Simulation summary

LDA gives Al2AsSb (P-4m2) a C13 of 46.99 GPa, a C33 of 97.81 GPa and a C44 of 46.49 GPa. Experimentally, Cu (Fm-3m) has a Poisson's ratio of 0.34 (isotropic), a longitudinal speed of sound of 4.76 km/s (polycrystal, 295 K) and a transverse speed of sound of 2325 m/s (298 K, annealed). r2SCAN gives hcp Cu (P63/mmc) a C13 of 99.72 GPa, a C33 of 286.5 GPa, a C44 of 46.79 GPa, a VRH Poisson's ratio of 0.343, a longitudinal sound speed in the polycrystalline material of 5.075 km/s and a S-wave velocity of the polycrystalline material of 2.482 km/s.